BiSbSTe2 [R3m]
functional: PBEsol+D3
effective mass of electrons: 0.25 m_e

Li2TaNbO6 [R3], neutral lithium vacancy (site 1 of 2), 40 atoms per supercell
functional: PW91
total magnetic moment per cell: 0.998 μ_B
largest single-site spin moment (m_max): 0.087 μ_B

In2GaP3 [I-4m2], cadmium-on-gallium substitution, 1 in every 5, with -1% equibiaxial strain parallel to (001) in the ordered crystal's frame
functional: DFT (PBE)
remark: doubtful: it includes the strain energy of another functional's geometry
substitution energy E_sub: 1.28 eV

GaSb, film, in (10-10) orientation,, thickness ≈ 11 Å
functional: DFT (PBE)
ionization potential (IP): 4.46 eV

Al2O3, film, in (0001) orientation,, ≈11 Å thick, Al → Sc substitution at the outermost Al sites
functional: DFT (PBE)
E_vac − E_CBM: 1.14 eV

WMoO6 [Pm], atomically thin sheet, 1L nanosheet
functional: DFT (PBE)
remark: doubtful
ionization potential (IP): 8.10 eV

BiSbSeTe2 [R3m], sheet, 1 layer
functional: PBE+D3(BJ)
energy of cleavage: 0.47 J m-2

BaSO3 [P21/m]
functional: DFT (PBEsol)
heat of formation: -2.32 eV/atom
expt.: formation enthalpy = -282.6 kcal/mol (298 K)

Au2O3 [Fdd2]
functional: DFT (PBE)
a-axis length: 10.59 Å
unit-cell parameter b: 12.97 Å
lattice constant c: 4.047 Å
mass density: 10.55 g/cm^3
average distance from each atom to its closest neighbor: 2.000 Å
shortest interatomic distance: 1.977 Å
expt.: a = 10.52, b = 12.827, c = 3.838 Å (diffraction, on the paper's own axes), density = 11.33 g/cm³

Cs2PdC2(11-20) slab [P-3m1], 5.8 Å thick layer
functional: PET-MAD-S 1.6 (machine-learned potential)
surface energy per unit area: 0.15 J m-2

BaSn5, film, in (11-20) orientation,, ≈8 Å thick, Sn → Ge substitution at the outermost Sn sites
functional: DFT (PBEsol)
remark: doubtful
N(E) within ~0.2 eV of EF: 0.774 states/eV per atom

VRh2Sn [I4/mmm]
functional: LDA (VWN)
N(E) within ~0.2 eV of EF: 0.873 states/eV per atom
Fermi-surface average of vF: 2.122 10⁵ m/s
spin polarization near the Fermi level: 66.65 %
largest single-site spin moment (m_max): 0.944 μ_B

α-V2O5 [Pmmn]
functional: DFT (PBE)
calculated Eg (direct): 2.072 eV
expt.: smallest direct gap = 2.3 eV (powder, diffuse reflectance)

stishovite (SiO2), antimony-on-silicon substitution, 1 out of 8
functional: r2SCAN+D3(BJ)-ATM
substitution energy E_sub: 8.38 eV

TaCo2Ag [P4/mmm]
functional: PET-OMat-S (machine-learned potential)
V/N: 13.7 Å³/atom

In8As3PSb4 [P3m1]
functional: DFT (PBE)
mass density: 5.288 g/cm^3
average distance from each atom to its closest neighbor: 2.705 Å
a-axis length: 9.009 Å
lattice constant c: 7.421 Å
mean nearest-neighbour (NN) distance of phosphorus for a coordination number of 4: 2.650 Å
mean nearest-neighbour (NN) distance of arsenic for a coordination number of 4: 2.728 Å

antifluorite Na2O(111) slab, 19.2 Å thick layer
functional: WC
calculated electronic band gap: 1.80 eV

orthorhombic NiGe(100) slab, 10.8 Å thick layer
functional: DFT (PBEsol)
remark: doubtful
N(E) within ~0.2 eV of EF: 0.444 states/eV per atom

Sb2SeTe2 [R3m], atomically thin sheet, 1L nanosheet
functional: PBE+D3
remark: doubtful
E_vac − E_CBM: 4.00 eV

SnSiO4 [C2221], neutral tin vacancy, 24 atoms per supercell
functional: DFT (PBEsol)
total magnetic moment per cell: 4 μ_B
largest single-site spin moment (m_max): 0.636 μ_B

Sn6TeSSe10, atomically thin sheet
functional: DFT-LDA
remark: doubtful: it includes the strain energy of another functional's geometry
alloy formation energy referenced to the corresponding Sn3SSe5 and Sn3TeSe5 sheets: 0.138 meV per atom

MgZnO2(11-20) slab [P3m1], 4.9 Å thick layer
functional: DFT-LDA
remark: doubtful: it includes the strain energy of another functional's geometry
surface energy per unit area: 1.59 J m-2

NbW3Se2S2Te4 [Pm], iodine-on-tellurium substitution (site 2 of 4), 12.5% I doping
functional: PBE+D3(BJ)
a-axis length: 5.862 Å
unit-cell parameter b: 3.386 Å
lattice constant c: 13.05 Å
mean dopant–neighbour distance over the 3 closest atoms: 2.745 Å
change in cell volume per atom: -0.679 %

strontianite (SrCO3), (001) slab, 12.7 Å thick layer
functional: DFT (PBE)
average distance from each atom to its closest neighbor: 1.549 Å
separation of the film's two opposite outermost atomic planes: 11.32 Å
shortest interatomic distance: 1.286 Å

B2 RuAl, arsenic-on-aluminum substitution, 1 out of 16
functional: DFT (PBE)
N(E) within ~0.4 eV of EF: 0.674 states/eV per atom

ZnSiO3 [Imm2], nitrogen-on-oxygen substitution (site 4 of 4), 5.56% N doping
functional: PBEsol0
calculated HOMO-LUMO gap: 3.078 eV
total magnetic moment per cell: 1 μ_B
largest single-site spin moment (m_max): 0.553 μ_B

CoPt(001) slab [Pmma], 18.2 Å thick layer
functional: DFT (PBEsol)
N(E) within ~0.2 eV of EF: 1.115 states/eV per atom
spin polarization near the Fermi level: -62.81 %
largest single-site spin moment (m_max): 1.951 μ_B

Mg4CdS5 [I-4m2]
functional: PET-OMAD-S+D3(BJ) (machine-learned potential)
C44: 24.38 GPa
polycrystalline Poisson's ratio ν (Hill average): 0.378
vL (polycrystal): 5.452 km/s
isotropic aggregate VS: 2.414 km/s
Debye temperature (elastic): 288.3 K

K, film, in (001) orientation,, ≈8 Å thick, K → Li substitution at the outermost K sites
functional: DFT (PBE)
remark: doubtful
N(E) within ~0.2 eV of EF: 0.930 states/eV per atom

Li2AgIn [F-43m], neutral silver antisite on the lithium site (next to 4 Ag and 4 Li), 32 atoms per supercell
functional: DFT (PBEsol)
N(E) within ~0.4 eV of EF: 0.324 states/eV per atom

Au [Fm-3m], neutral Au vacancy, 27-atom cell, from the pure elements
functional: r2SCAN meta-GGA
remark: doubtful: it includes the strain energy of another functional's geometry
E_f: 0.02 eV
expt.: Au (fcc, Fm-3m): vacancy formation energy = 0.94 eV (dilatometry and X-ray lattice expansion)

Ag2ZnSiO4 [Pc]
functional: r2SCAN meta-GGA
a-axis length: 5.469 Å
unit-cell parameter b: 5.465 Å
lattice constant c: 8.777 Å
mass density: 5.955 g/cm^3
average distance from each atom to its closest neighbor: 1.848 Å
β angle of the conventional unit cell: 127.5 degrees
expt.: a = 5.42 Å (powder X-ray diffraction, on the paper's own axes)